| compound | symmetry | case | functional | remark | result | measured |
|---|---|---|---|---|---|---|
| chromium chloride (CrCl3) | - | two-dimensional (2D) nanosheet | LDA (VWN) | - | maximum local spin moment 2.709 μ_B | - |
| Sn4S6SeTe | P3m1, #156 | - | rev-vdW-DF2 | doubtful: it includes the strain energy of another functional's geometry | heat of formation -0.13 eV atom⁻¹ | - |
| cesium sodium iron fluoride (Cs2NaFeF6) | Fm-3m, #225 | -3% isotropic strain within the (001) plane | PBEsol | - | volumetric mass density 4.758 g/cm3; mean nearest-neighbour distance 2.198 angstrom; minimum first-shell distance around F 1.954 angstrom; distance from F to its farthest first-shell neighbor 1.978 angstrom; ε_⊥ (normal to the (001) plane) 3.321 % | - |
| Se | P3_121, #152 | +3% isotropic strain within the (0001) plane | PET-OMat-S+D3(BJ) (machine-learned potential) | without LO-TO splitting | highest phonon wavenumber at q = 0 (without LO–TO splitting) 212 cm-1 | unstrained Se (trigonal, P3121): highest zone-centre phonon = 237 cm⁻¹ (A1 Raman) |
| cadmium zinc oxide (CdZn3O4) | Cm, #8 | - | rSCAN | - | computed band gap 0.76 eV | CdZn3O4 (alloy, P63mc): band gap = 2.46 eV (film, near-band-edge luminescence) |
| cadmium sulfide (CdS) | P6_3mc, #186 | - | PBE | - | heat of formation -0.64 eV atom⁻¹ | CdS (greenockite, P63mc): formation enthalpy = -161.9 kJ/mol (298.15 K) |
| BaZrO2Se | P4/mmm, #123 | - | PBEsol | without LO-TO splitting | highest phonon wavenumber at q = 0 (without LO–TO splitting) 334 cm-1 | - |
| Re3SnC | Pm-3m | - | PBEsol | - | heat of formation 0.45 eV atom⁻¹ | - |